Calculated properties

- CaNiSn (#129), in the CaNiGe lattice: r²SCAN (remark: without LO-TO splitting) ω_max(Γ) 257 1/cm
- BaCdH2O2At2 (#8): HSE (remark: without LO-TO splitting) ω_max(Γ) 3792 1/cm
- K2NiF4-type Ca2SiO4, uniaxially strained by +2.4% along [110]: r²SCAN (remark: without LO-TO splitting) ω_max(Γ) 714 1/cm
- YRuIrSi2 (I-4m2): PET-OMat-S (machine-learned potential) (remark: without LO-TO splitting) ω_max(Γ) 445 1/cm
- CsOsF6 (#166), [1-100]–[11-20] shear strain: +3.6%: SOGGA (remark: without LO-TO splitting) ω_max(Γ) 669 1/cm
- Fe6SnSi (P4/mmm): r²SCAN (remark: doubtful: it relaxed to a cell whose proportions differ from the given one's by over 8%; without LO-TO splitting) ω_max(Γ) 336 1/cm
- ordered Ba0.5Sr0.5Mg2Ag3 (#191), +3% (10-10) biaxial strain: GGA-PBEsol (remark: without LO-TO splitting) ω_max(Γ) 241 1/cm
- Be2PN3 (#36): GGA-PBEsol (remark: without LO-TO splitting) ω_max(Γ) 1013 1/cm
- Ba3SrAg4S6 (Cm), on the lattice of Ba3SrAg4Se6: GGA-PBEsol (remark: without LO-TO splitting) ω_max(Γ) 236 1/cm
- La6InAgZn4 (#139), uniaxially strained by +2.4% along [001]: PET-OMat-S (machine-learned potential) (remark: without LO-TO splitting) ω_max(Γ) 124 1/cm
- gamma-InSe, [1-100]–[11-20] shear strain: +2.25%: r²SCAN+D3(BJ) (remark: without LO-TO splitting) ω_max(Γ) 228 1/cm [lab value: unstrained InSe (gamma (layered), R3m): highest zone-centre phonon = 227 cm⁻¹ (Raman)]
- MgSc2Se4 (#166): HSE06+D3 (remark: without LO-TO splitting) ω_max(Γ) 370 1/cm
- NbRh (#10): GGA-PBEsol (remark: without LO-TO splitting) ω_max(Γ) 214 1/cm
- InTaO4 (Cmmm), on the lattice of GaTaO4: r²SCAN (remark: without LO-TO splitting) ω_max(Γ) 969 1/cm [lab value: unstrained InTaO4 (P2/c): highest zone-centre phonon = 829 cm⁻¹ (powder, Raman scattering)]
- SrNb2O6 (C2/m): GGA-PBEsol (remark: without LO-TO splitting) ω_max(Γ) 847 1/cm
- ordered Sn0.5Ge0.5Se2 (#5), uniaxial strain ∥ [100]: -3%, transverse dimensions constant: GGA-PBEsol (remark: without LO-TO splitting) ω_max(Γ) 281 1/cm